We ran PET-OMAD-S (machine-learned potential) on KAgCdS2 (space group P2/c, monoclinic) and found that its cell volume per atom is 25.6 A^3/atom.
We ran HISS on CdCo2AsP (space group I4mm, tetragonal) (remark: doubtful) and found that its cell volume per atom is 14.2 A^3/atom.
We ran DFT (PBEsol) on ordered Hf0.5Zr1.5NiGeSi (space group Cm, monoclinic) (at 10 GPa) and found that its cell volume per atom is 15.1 A^3/atom.
When Hf6NiGa2 (space group P-62m, hexagonal) (-0.5% uniaxial strain along [0001]) is calculated with DFT (PBEsol), the cell volume per atom is 18.6 A^3/atom.
When InNiF6 (space group R-3, rhombohedral) (no spin) is calculated with DFT-LDA, the cell volume per atom is 11.3 A^3/atom.
When RuF2I2 (space group Cmmm, orthorhombic) is calculated with r²SCAN+rVV10, the cell volume per atom is 23.0 A^3/atom.
When Pt2AgAuGa4 (space group Pm) (-1% biaxial strain in the (010) plane) is calculated with r2SCAN meta-GGA, the cell volume per atom is 16.7 A^3/atom.
When Mo2Co4PtGeSi4 (space group I4mm) is calculated with DFT (PBEsol), the cell volume per atom is 12.1 A^3/atom.
We ran SevenNet-0 (machine-learned potential) on In3Al2N2As3 (space group R3m, rhombohedral) (+2.4% biaxial strain in the (0001) plane) and found that its cell volume per atom is 22.0 A^3/atom.
We ran BEEF-vdW on UGa2 (space group P6/mmm, hexagonal) (remark: doubtful: the cell's symmetry or starting geometry may have kept it from a lower structure) and found that its cell volume per atom is 19.7 A^3/atom. Measurements on it find a volume of 20.52 Å³/atom (diffraction).
We ran PET-OMat-S (machine-learned potential) on In2Al4PSb5 (space group Cm, monoclinic) and found that its cell volume per atom is 30.5 A^3/atom.
We ran r2SCAN meta-GGA on Na2ScTiO4 (space group P2/m) (+0.8% biaxial strain in the (001) plane) and found that its cell volume per atom is 11.3 A^3/atom.